Computed values

- TiC (titanium monocarbide) [P3m1, #156]: PW91 calculated E_gap 0.0 eV
- Ge3N4 [I-43d]: HSE06@PBE calculated E_gap 3.3 eV
- Hf3SnO8 [P4/mmm]: HSE06@PBE calculated E_gap 3.1 eV
- SnPt2S6 [P-31m, #162], ε_biax = -2% in the (0001) plane: PBE+D3(BJ) calculated E_gap 1.2 eV
- Ti2S3Se [P3m1, #156], using the Mo2S3Se cell parameters: PBE+D3(BJ) calculated E_gap 0.0 eV
- AuInBr4 [R-3m, #166]: r2SCAN meta-GGA calculated E_gap 0.0 eV
- HfTiO4 (hafnium titanate) [R-3m, #166]: DFT (PBEsol) calculated E_gap 1.5 eV; vs experiment: HfTiO4 (orthorhombic, Pbcn): optical gap = 3.42 eV (film, annealed, indirect allowed transition, XPS Hf:Ti 0.38:0.62, optical absorption)
- WMo2ReS8 [Pmm2, #25], -0.75% axial strain in the [001] direction: PBE+D3(BJ) calculated E_gap 0.0 eV
- Sc2GaAlO6 [P-6m2, #187]: GW (G₀W₀@PBE) calculated E_gap 5.4 eV
- LaRu2BiO6 [R32, #155]: DFT (PBE) calculated E_gap 0.0 eV
- 6H-zinc(II) sulfide, ε_biax = -4.5% in the (0001) plane: GLLB-SC calculated E_gap 3.4 eV; vs experiment: unstrained ZnS (6H, P63mc): band gap = 3.84 eV
- PbZn3S4 [R3m, #160]: DFT (PBE) calculated E_gap 0.7 eV
- GaAlBP3 [C222_1, #20], [010]–[001] shear strain: +3%: PBE0@PBE calculated E_gap 2.5 eV
- Ga2O3 (gallia) [R-3, #148], using the Al2O3 cell parameters: DFT (PBE) calculated E_gap 3.6 eV; vs experiment: unstrained Ga2O3 (phase not stated): band gap = 4.6 eV (probably optical gap)
- SrMnBi2 [I-4m2, #119]: B3LYP (remark: doubtful: the step to a band edge, which was taken from another method's bands, may not hold here) calculated E_gap 1.0 eV
- NaSrIn3P4 [P-43m, #215], ε_biax = +2% in the (001) plane: HSE06 hybrid DFT calculated E_gap 0.8 eV
- Sb4S3Se3 [P2_1/m, #11], ε_biax = -1% in the (001) plane: DFT-LDA calculated E_gap 0.7 eV; vs experiment: Sb4S3Se3 (alloy, Pnma): band gap = 1.33 eV (nanostructure, optical absorption)
- MgZnO2 [P3m1, #156]: revPBE calculated E_gap 1.9 eV; vs experiment: Mg0.5Zn0.5O (alloy): band gap = 4.5 eV (film, metastable solid solution)
- SiGe5N8 [Pm, #6]: HSE06@PBE calculated E_gap 4.0 eV
- Sr2H2ClBr [P4mm, #99], under 12 GPa: HSE06@PBE calculated E_gap 4.2 eV
- ZrPCl [P3m1], +2.4% biaxial strain in the (0001) plane: HSE06 hybrid DFT calculated E_gap 2.5 eV
- ScTaO4 (scandium tantalate) [P-4m2, #115]: HSE03 calculated E_gap 3.8 eV
- Y3BiO4Se2 [Amm2, #38], ε_biax = +0.5% in the (010) plane: r2SCAN+rVV10 (remark: doubtful: the k-points may have missed a band edge, or a crossing of bands) calculated E_gap 2.2 eV
- ZrTaS2Te2, nanosheet: DFT (PBEsol) calculated E_gap 0.0 eV
- NaCuB2Te4 [I422, #97], under 8 GPa: DFT (PBEsol) calculated E_gap 0.0 eV
- Co4HfZrSi4 [C2/m], +3% uniaxial strain along [100], other dimensions held: DFT (PBE) calculated E_gap 0.0 eV
- RuCo2PtSi4 [R-3m, #166]: DFT (PBEsol) calculated E_gap 0.0 eV
- monoclinic Ba2BiTaO6: HSE06 hybrid DFT calculated E_gap 3.5 eV; vs experiment: Ba2BiTaO6 (R-3): band gap = 3.2 eV (film, 40 nm, optical absorption)
- Ta2O5 (tantalum(V) oxide) [Cmmm, #65]: r2SCANh calculated E_gap 3.4 eV; vs experiment: Ta2O5 (phase not stated): band gap = 3.9 eV
- Ca2ZrTiO6 [I4/m, #87], using the Sr2ZrTiO6 cell parameters: r2SCAN+rVV10 calculated E_gap 3.2 eV
- Zr2CoRuNi2Si4 [C222, #21]: r2SCAN meta-GGA calculated E_gap 0.0 eV
- SnSi4Ge11 [Pm, #6], ε_biax = +2% in the (010) plane: HSE06 hybrid DFT calculated E_gap 0.5 eV